First-principles data

[HSE] CSiGe2 (space group Pmm2): volume = 16 Å³ per atom
[GGA-PBEsol] NaInRuH6 (space group P312): volume = 11 Å³ per atom
[r²SCAN] CoPdNi4 (space group Cmmm): volume = 11 Å³ per atom
[HSE] Sr2CN2F2 (space group P-3m1), +0.5% uniaxial strain along [1-100]: volume = 17 Å³ per atom
[PET-OMat-S (machine-learned potential)] Ta2MnFeRu4 (space group I4/mmm): volume = 15 Å³ per atom
[r²SCAN+rVV10] BTeF (space group R3m): volume = 20 Å³ per atom
[DFT-LDA] MgSc2Cd (space group P4/mmm): volume = 21 Å³ per atom
[vdW-DF-C09] AgPt3 (space group Pmmm): volume = 15 Å³ per atom; vs lab value: AgPt3 (Pm-3m): volume 14.83 Å³/atom (diffraction)
[HSE] Cd3In2GaP3Se3 (space group Cm), at p = 2 GPa: volume = 25 Å³ per atom
[PET-OMAD-S (machine-learned potential)] Al4P2AsSb (space group Amm2), +0.75% (001) biaxial strain: volume = 23 Å³ per atom
[r²SCAN] Ga4SiGeS2 (space group I-4): volume = 22 Å³ per atom
[PET-OMat-S (machine-learned potential)] Pd2AuAl (space group P4/mmm): volume = 16 Å³ per atom
[r²SCAN] sodium hexafluorotitanate (space group P-31m): volume = 13 Å³ per atom; vs lab value: Na2TiF6 (P-3m1): volume 13.93 Å³/atom (diffraction)
[GGA-PBEsol] Hf2Zr2CN (space group Cmmm): volume = 16 Å³ per atom
[HSE] Sc2AlGaW2O12 (space group P-3): volume = 11 Å³ per atom
[HSE] Ni3Ga2Al (space group P4/mmm): volume = 12 Å³ per atom
[MACE-MPA-0 (machine-learned potential)] TiAu2 (space group I4/mmm): volume = 17 Å³ per atom; vs lab value: volume 16.74 Å³/atom (diffraction)
[r²SCAN] Al5P3As2 (space group Imm2): volume = 21 Å³ per atom
[DFT-LDA] Cs2KRbAg2Sb2 (space group Pm): volume = 35 Å³ per atom
[SevenNet-l3i5 (machine-learned potential)] Mg2Zn3Se4Te (space group R3m): volume = 26 Å³ per atom
[SevenNet-l3i5 (machine-learned potential)] CsRb2K2H5 (space group C2/m): volume = 27 Å³ per atom
[MACE-MPA-0+D3(BJ) (machine-learned potential)] BaB2HfO6 (space group R-3), +2% axial strain in the [11-20] direction: volume = 13 Å³ per atom; vs lab value: unstrained BaB2HfO6 (R3c): volume 13.00 Å³/atom (295 K, diffraction)
[GGA-PBEsol] CdSnO2 (space group I-42d): volume = 17 Å³ per atom
[MACE-MPA-0 (machine-learned potential)] HfAuCu4 (space group F-43m): volume = 14 Å³ per atom
[r²SCAN] MgPt2Co (space group C2/m): volume = 14 Å³ per atom
[GGA-PBEsol] ScHfZr2N (space group P4/mmm): volume = 18 Å³ per atom
[DFT-LDA] YCo2Ge2 (space group I4/mmm), +3% (001) biaxial strain: volume = 15 Å³ per atom
[HSE] BeCu2GeSeS3 (space group Cm): volume = 18 Å³ per atom
[r²SCAN+SOC] Pt2InF8 (space group C2/m): volume = 15 Å³ per atom
[r²SCAN] HgCd3SeTe3 (space group P3m1): volume = 34 Å³ per atom
[SCAN] Na2Rh (space group Fm-3m), at p = 2 GPa: volume = 24 Å³ per atom
[SG4] Ba6MgZnO8 (space group R32): volume = 18 Å³ per atom